{"formula": "half-Heusler NiHfSi", "case": "under biaxial strain of +1.5% in the (001) plane", "xc": "GGA-PBEsol", "remark": "doubtful", "mean electronic relative permittivity": 19.83, "long-wavelength refractive index (mean over directions)": 4.453}
{"formula": "Ge2SiN4", "sg": "I-42d, no. 122", "xc": "GGA-PBE", "volume [Å³/atom]": 11.0}
{"formula": "ZnBeS2", "sg": "I-42d, no. 122", "xc": "TASK", "mean electron mass [m_e]": 0.39}
{"formula": "SnCl2", "case": "nanosheet, constrained to the PbCl2 lattice", "xc": "GGA-PBE", "ionization energy [eV]": 6.77}
{"formula": "NbMnO4", "sg": "Cmmm, no. 65", "xc": "r²SCAN", "remark": "not the ground state", "net moment [μB/atom]": 0.67}
{"formula": "Pt2Si", "sg": "P-62m, no. 189", "case": "-1.5% uniaxial deformation along [1-100]", "xc": "MACE-MPA-0 (machine-learned potential)", "volume [Å³/atom]": 14.8, "experiment": "unstrained Pt2Si (I4/mmm): volume = 15.49 Å³/atom (diffraction)"}
{"formula": "stishovite (SiO2)", "sg": "P42/mnm", "case": "+6.75% shear strain between [001] and [110]", "xc": "PW91", "calculated smallest direct gap [eV]": 5.497, "experiment": "unstrained SiO2 (P42/mnm): optical gap = 8.75 eV (single crystal, 290 K, optical absorption threshold)"}
{"formula": "NbZrN2", "sg": "P4/mmm, no. 123", "case": "-1% uniaxial deformation along [110]", "xc": "GGA-PBE", "density of states within about 0.2 eV of the Fermi level [states/eV per atom]": 0.449, "energy relative to the unstrained cell [meV/atom]": 1.930, "uniaxial stress, positive in tension [GPa]": -5.754}